Simulation summary

According to DFT (r2SCAN), Ta2MoCrN4 (space group P-6m2) has a unit-cell parameter a of 2.843 Å, a lattice constant c of 11.30 Å, a theoretical density of 11.87 g/cm^3 and a ⟨d_NN⟩ of 2.133 Å. According to PET-MAD-S 1.6+D3(BJ) (machine-learned potential), Sn2Cd2Se3Te (space group C2/m) (remark: without LO-TO splitting) has a top zone-centre optical mode of 150 cm-1. At the DFT (r2SCAN) level, Ni3AlS4 (space group I-42m) shows a formation enthalpy of -0.6 eV atom⁻¹. According to TM, Mg2Pd5Ag3Au2 (space group Cm) (at 5 GPa) has a calculated bandgap of 0.0 eV. According to rVV10, Zr2I5Cl (space group Amm2) has a formation enthalpy of -1.4 eV atom⁻¹. At the DFT (r2SCAN) level, TaNbPd (space group P4/nmm) (-3% biaxial strain in the (001) plane) shows a volume per atom of 17 Å^3/atom. According to optB88-vdW, Ti4AuTl3 (space group P4/mmm) has a DOS near E_F (about ±0.2 eV) of 0.922 states/eV per atom. According to WC, PdNi2AuIn2 (space group Cmmm) (remark: doubtful: it includes the strain energy of another functional's geometry) has a formation enthalpy of -0.1 eV atom⁻¹. According to r2SCAN+rVV10, PdCo2PtSn2 (space group P3m1) has a formation enthalpy of -0.1 eV atom⁻¹. According to DFT (PBEsol), In5Zn (space group Pmma) has a DOS near E_F (about ±0.4 eV) of 0.417 states/eV per atom. At the DFT (PBEsol) level, Sc3O (space group P63/mcm) shows a volume per atom of 18 Å^3/atom. At the GLLB-SC level, AlN shows a harmonic mean of the directional hole effective masses of 0.757 m_0. At the optB88-vdW level, Y6As2P3Te (space group C2/m) shows a volume per atom of 24 Å^3/atom. At the PET-OMat-S (machine-learned potential) level, HgSnSTe (space group I-4m2) shows a volume per atom of 27 Å^3/atom. According to DFT (r2SCAN), CuCr2IO6 (space group R3) has a theoretical density of 5.968 g/cm^3, a ⟨d_NN⟩ of 1.998 Å, a unit-cell parameter a of 5.304 Å, a lattice constant c of 13.37 Å and an average nearest-neighbor distance at the 6-coordinate Cr site of 1.997 Å. In experiments on unstrained TiIr (P4/mmm), the volume is 15.21 Å³/atom (diffraction). According to DFT (r2SCAN), TiIr (space group P4/mmm) (-0.8% uniaxial strain along [110]) has a volume per atom of 15 Å^3/atom. At the DFT (PBEsol) level, RuWMoO8 (space group Cm) (-0.75% biaxial strain in the (100) plane) shows a DOS near E_F (about ±0.4 eV) of 0.246 states/eV per atom, a strain energy E_s of 2.479 meV per atom and a half-trace of the in-plane stress tensor (compression negative) of -3.605 GPa. At the PET-MAD-S 1.6 (machine-learned potential) level, Ti5Pt3 (space group P-4m2) shows a formation enthalpy of -0.9 eV atom⁻¹. At the SCAN level, MnSe (space group P63mc) (remark: not the ground state) shows an effective mass of electrons of 0.08 m_0. According to optB88-vdW, CsRbBrI (space group P4/mmm) has a lowest optical phonon frequency at Γ (imaginary shown as negative) of 32.01 cm-1. In the lab, unstrained C6H6N4O2 (P-1) shows a volume of 9.31 Å³/atom (153 K, diffraction). At the HSE06+D3 level, C6H6N4O2 (space group P-1) (-1.5% biaxial strain in the (001) plane) shows a volume per atom of 9 Å^3/atom. At the hybrid DFT (HSE06) level, NiAl2Cu3 (space group Pmmm) (remark: without LO-TO splitting) shows a top zone-centre optical mode of 346 cm-1. According to OFR2, ZrPt2SSe5 (space group Cm) has an effective mass of electrons of 0.43 m_0. At the DFT (r2SCAN) level, InGaAlSb3 (space group P1) (P1 order) (remark: doubtful: the cells may differ in a second way, such as a distortion that only some of them made, so their differences needn't come from the stated change) shows a DOS near E_F (about ±0.4 eV) of 0.429 states/eV per atom.